At the GGA-PBE level, a sheet of Hf3S5Te shows a valence band maximum below the vacuum level of 5.86 eV.

According to PET-OMAD-S (machine-learned potential), PbGe3 [P3m1] has a C44 of 12.75 GPa, a ν_H of 0.325, an aggregate compressional wave velocity V_P of 3.302 km/s, a transverse wave speed c_T in a polycrystalline solid of 1.683 km/s and a Debye characteristic temperature from elastic data of 186.7 K.

At the GGA-PBE level, Li3P [P6/mmm] shows a direction-averaged optical dielectric constant of 5.157 and a long-wavelength index of refraction (isotropic average) of 2.271.

At the EAM (force field) level, CuCo2Ni [P-6m2] (remark: without LO-TO splitting) shows a top zone-centre optical mode of 306 cm⁻¹.

According to GGA-PBEsol, a sheet of HfSnS2Se2 (+6% biaxial strain in its plane) (remark: doubtful) has a vacuum work function of 6.30 eV.

At the GGA-PBE level, Nb5N6 [P63/mcm] shows a unit cell dimension a of 5.215 Å, a lattice constant c of 10.38 Å, a crystallographic density D_x of 7.449 g/cm³ and a mean nearest-neighbor separation of 2.152 Å. When it is measured, a = 5.193, c = 10.38 Å (diffraction).

According to GGA-PBE, NaLaZr2O6 [Cm] (remark: doubtful) has an electron effective mass m* of 0.97 m_e.

At the PET-MAD-S 1.6 (machine-learned potential) level, Al3PAs2 [P3m1] (+0.5% biaxial strain in the (11-20) plane) shows an average volume per atom of 22.3 Å^3/atom.

At the PET-OMat-S (machine-learned potential) level, Ga4NPSb2 [R3m] shows an average volume per atom of 22.8 Å^3/atom.

At the HSE06@PBE level, a 2D sheet of WMoTe4 (+1.5% uniaxial strain in its plane, at right angles to a shortest lattice vector, other dimensions held) shows a calculated minimum direct band gap of 1.604 eV.

According to GGA-PBE, GeSi2O6 [C2] (+1.6% biaxial strain in the (100) plane) has an electron effective mass m* of 0.53 m_e.

At the r²SCAN level, Pd4SiGe [P-6m2] shows an average DOS within approximately ±0.2 eV of the Fermi level of 0.433 states/eV per atom.

At the GGA-PBEsol level, ilmenite-type zinc metagermanate shows a calculated minimum direct band gap of 2.534 eV.

At the GGA-PBEsol level, AgCu4NiSn2 [R3m] (at 2 GPa) shows an average volume per atom of 14.2 Å^3/atom.

According to rev-vdW-DF2, MoO2Br2 [Cc] (+4.5% shear strain between [001] and [010]) has a mean nearest-neighbor separation of 2.038 Å, a d_min(Mo–first shell) of 1.740 Å and a longest Mo bond length in the first coordination shell of 1.765 Å.

At the revPBE level, TiRh [P-6m2] shows an average DOS within approximately ±0.2 eV of the Fermi level of 1.431 states/eV per atom and an average electron speed at the Fermi level of 2.460 10⁵ m/s.

According to WC, HfTa2C3 [I4/mmm] (+1.6% uniaxial strain along [100], other dimensions held) has a calculated bandgap energy of 0.00 eV.

According to GGA-PBE, TaAlCo4 [F-43m] has a crystallographic density D_x of 10.11 g/cm³, a mean nearest-neighbor separation of 2.466 Å, a unit cell dimension a of 6.629 Å and an average of the 16 shortest interatomic distances from the Al site of 2.777 Å.

At the rSCAN level, PtNiAlAs [Pmn21] shows an average DOS within approximately ±0.2 eV of the Fermi level of 0.296 states/eV per atom.

According to PET-OMat-S (machine-learned potential), Pd2Ge [Pnma] (remark: doubtful: it relaxed to a cell whose proportions differ from the given one's by over 8%) has a formation enthalpy of -0.52 eV/atom.

At the PBE+D3(BJ) level, W4Se7Te [P3m1] (-1.5% biaxial strain in the (0001) plane) shows an out-of-plane strain ε_⊥ for the (0001) orientation of 0.600 %.

At the HSE06@PBE level, NaAgO [I4/mmm] shows a calculated minimum direct band gap of 2.577 eV.

According to GGA-PBEsol, PtNi3Al4 [Pm] has an average volume per atom of 12.6 Å^3/atom.

According to GGA-PBEsol, MgCdHg8Se10 [P3m1] has an average volume per atom of 28.7 Å^3/atom.

At the GGA-PBE level, TaRuCN [P4/mmm] shows a calculated bandgap energy of 0.00 eV.

According to optB88-vdW, TiNbN2 [P-6m2] (+3% uniaxial strain along [0001]) has an average volume per atom of 10.4 Å^3/atom.

At the GGA-PBE level, huebnerite manganese(II) tungstate (spins ferromagnetic) shows a maximum atom-resolved spin moment of 4.230 Bohr magnetons. When MnWO4 (P2/c) is measured, the ordered moment is 4.42 μB (for Mn).

According to PBE0@PBE, La5YO9 [P3m1] (+6.75% shear strain between [0001] and [1-100]) has a calculated minimum direct band gap of 6.539 eV.

According to PBE0, Au3AsS3 [R3c] (on the lattice of Ag3AsS3) has a calculated bandgap energy of 2.75 eV.

According to GGA-PBE, Al2PSb [R3m] (remark: without LO-TO splitting) has a top zone-centre optical mode of 405 cm⁻¹.

At the PW91 level, Ge2SSe [Pmn21] (-1.5% uniaxial strain along [100]) shows a calculated minimum direct band gap of 1.067 eV. In experiments on unstrained Ge2SSe (alloy, Pnma), the smallest direct gap is 1.38 eV (polarised absorption and photoreflectance).

At the PW91 level, Si2CGe [P3m1] (+3% biaxial strain in the (0001) plane) shows an average DOS within approximately ±0.2 eV of the Fermi level of 0.098 states/eV per atom.